{"compound": "tetragonal Au2Cu3", "space_group": "#139", "method": "SevenNet-0 (machine-learned potential)", "remark": "doubtful: the cell is unstable against strain in DFT", "elastic constant C11 [GPa]": 117.8, "elastic constant C12 [GPa]": 142.2, "elastic constant C13 [GPa]": 140.9, "elastic constant C33 [GPa]": 184.9, "elastic constant C44 [GPa]": 42.05}
{"compound": "Ge2Te3", "space_group": "P-31m", "method": "r2SCAN", "density of states within about 0.4 eV of the Fermi level [states/eV per atom]": 0.357}
{"compound": "rhombohedral HgCd3STe3", "space_group": "#160", "method": "PBEsol", "volume [Å³ per atom]": 31.8}
{"compound": "rhombohedral Ti5Si", "space_group": "#155", "method": "rMS-RPBEl", "volume [Å³ per atom]": 16.4}
{"compound": "orthorhombic Sc4LiCu", "space_group": "#65", "method": "LDA", "remark": "doubtful: it includes the strain energy of another functional's geometry", "formation energy [eV per atom]": 0.03}
{"compound": "hexagonal PdNiAs", "space_group": "#189", "method": "SCAN", "remark": "doubtful: it includes the strain energy of another functional's geometry", "formation energy [eV per atom]": -0.37}
{"compound": "cubic perovskite CsYbCl3", "system": "+1.6% [110] uniaxial strain", "method": "PBEsol", "remark": "without LO-TO splitting", "highest zone-center phonon frequency [cm⁻¹]": 243}
{"compound": "MoCu4", "space_group": "I4/m", "system": "on the lattice of MoNi4", "method": "PBEsol", "density of states within about 0.2 eV of the Fermi level [states/eV per atom]": 0.944, "Drude plasma energy (mean over directions) [eV]": 3.457, "Drude plasma energy (in the basal plane) [eV]": 3.330, "Drude plasma energy (along c) [eV]": 3.698, "resistivity times mean free path, ρλ (mean over directions) [10⁻¹⁶ Ω m²]": 10.98, "resistivity times mean free path, ρλ (in the basal plane) [10⁻¹⁶ Ω m²]": 11.45}
{"compound": "trigonal Mg5ZnO6", "space_group": "#164", "system": "(0001)-plane biaxial strain: +2.25%", "method": "HSE06", "calculated smallest direct gap [eV]": 5.153}
{"compound": "Pt5Se6Te4", "space_group": "P3m1", "system": "+2.25% uniaxial strain along [11-20]", "method": "r2SCAN+SOC", "density of states within about 0.4 eV of the Fermi level [states/eV per atom]": 0.316}
{"compound": "Ag2InGaSe2Te2", "space_group": "C2", "system": "+1% biaxial strain in the (001) plane", "method": "HSE06", "volume [Å³ per atom]": 29.9}
{"compound": "rhombohedral Rb4HgP2", "space_group": "#166", "method": "HISS", "lowest optical phonon at the zone centre (negative if imaginary) [cm⁻¹]": 39.63}
{"compound": "trigonal AgTlGeF6", "space_group": "#149", "system": "under biaxial strain of -4.5% in the (0001) plane, other dimensions fixed", "method": "HSE06+BSE", "binding energy of the lowest direct exciton [eV]": 1.994, "refractive index at 589 nm with excitons": 1.713}
{"compound": "tetragonal CaCuAl", "space_group": "#139", "method": "r2SCAN", "density of states within about 0.2 eV of the Fermi level [states/eV per atom]": 0.324, "Drude plasma energy (mean over directions) [eV]": 4.182, "Drude plasma energy (in the basal plane) [eV]": 4.994, "Drude plasma energy (along c) [eV]": 1.608, "resistivity times mean free path, ρλ (mean over directions) [10⁻¹⁶ Ω m²]": 19.17, "resistivity times mean free path, ρλ (in the basal plane) [10⁻¹⁶ Ω m²]": 13.43}
{"compound": "Si9C", "space_group": "R3m", "method": "r2SCAN", "lattice constant a [Å]": 3.712, "lattice constant c [Å]": 45.78, "density [g/cm³]": 2.414, "mean distance to the nearest neighbour [Å]": 2.217}
{"compound": "SrIrCuZn", "space_group": "R3m", "system": "-1.5% uniaxial strain along [1-100]", "method": "HSE06", "lowest optical phonon at the zone centre (negative if imaginary) [cm⁻¹]": 65.85}
{"compound": "rhombohedral InGa3AsSb3", "space_group": "#160", "system": "(0001)-plane biaxial strain: -1.5%", "method": "r2SCAN", "remark": "without LO-TO splitting", "highest zone-center phonon frequency [cm⁻¹]": 251}
{"compound": "wurtzite zinc telluride", "system": "(0001)-plane biaxial strain: +2.4%", "experiment": "ZnTe (P63mc): band gap = 2.3 eV (nanostructure, micro-photoluminescence of single nanowires at room temperature)", "method": "evGW0@r2SCAN", "calculated smallest direct gap [eV]": 2.285}
{"compound": "triclinic K2Se2P2TeS", "space_group": "#1", "method": "AM05", "remark": "doubtful: it includes the strain energy of another functional's geometry", "energy of mixing from KSePS and KSePTe in the Cc structure [meV/atom]": 10.22}
{"compound": "tetragonal BaSr2Mg", "space_group": "#123", "method": "HSE06", "density of states within about 0.2 eV of the Fermi level [states/eV per atom]": 1.047, "mean Fermi velocity [10⁵ m/s]": 3.087, "shear modulus (Hill average) [GPa]": 7.51, "Young's modulus (Hill average) [GPa]": 18.79, "elastic constant C11 [GPa]": 23.19, "elastic constant C12 [GPa]": 3.29}
{"compound": "tetragonal Mg3AgCu2", "space_group": "#123", "method": "r2SCAN", "resistivity at 300 K [μΩ cm]": 4.3}
{"compound": "cubic Li2MgGa", "space_group": "#225", "method": "PBEsol", "remark": "without LO-TO splitting", "highest zone-center phonon frequency [cm⁻¹]": 361}
{"compound": "tetragonal Pt4Pd6LiCu", "space_group": "#139", "method": "vdW-DF3-opt1", "volume [Å³ per atom]": 14.3}
{"compound": "cubic SrCu2", "space_group": "#227", "method": "PBEsol", "density of states within about 0.2 eV of the Fermi level [states/eV per atom]": 0.674, "resistivity times mean free path, ρλ (mean over directions) [10⁻¹⁶ Ω m²]": 30.18}
{"compound": "tetragonal Tl2BaPtO4", "space_group": "#119", "method": "AM05", "calculated band gap [eV]": 0.00}
{"compound": "trigonal Cs2O (caesium oxide)", "space_group": "#164", "method": "r2SCAN+rVV10", "lowest optical phonon at the zone centre (negative if imaginary) [cm⁻¹]": 53.32, "mean lattice thermal conductivity at 300 K [W/(m K)]": 1.066, "lattice thermal conductivity across the c axis at 300 K [W/(m K)]": 1.407, "lattice thermal conductivity along the c axis at 300 K [W/(m K)]": 0.386, "mean lattice thermal conductivity at 300 K with a single isotope of each element [W/(m K)]": 1.066}
{"compound": "KAuCdS2", "space_group": "P2/c", "method": "HSE06", "calculated smallest direct gap [eV]": 3.418}
{"compound": "orthorhombic TiIrSi2", "space_group": "#26", "method": "optPBE-vdW", "density of states within about 0.2 eV of the Fermi level [states/eV per atom]": 0.633}
{"compound": "tetragonal Pd2Ni", "space_group": "#139", "system": "+1% [001] uniaxial strain", "method": "OFR2", "net magnetic moment [μB per atom]": 0.50}
{"compound": "stannite Ag2CdGeSe4", "space_group": "#121", "method": "HSE06", "calculated band gap [eV]": 0.88}
{"compound": "monoclinic Gd3GaO6", "space_group": "#8", "method": "SevenNet-0 (machine-learned potential)", "shear modulus (Hill average) [GPa]": 32.43, "Young's modulus (Hill average) [GPa]": 83.17, "highest zone-centre vibration of the computed cell [cm⁻¹]": 654.3, "Poisson's ratio (Hill average)": 0.282, "longitudinal speed of sound in a polycrystal [km/s]": 3.980, "transverse speed of sound in a polycrystal [km/s]": 2.192}
{"compound": "cubic SrCu5", "space_group": "#216", "experiment": "SrCu5 (P6/mmm): volume = 16.21 Å³/atom (diffraction)", "method": "mBEEF", "volume [Å³ per atom]": 15.5}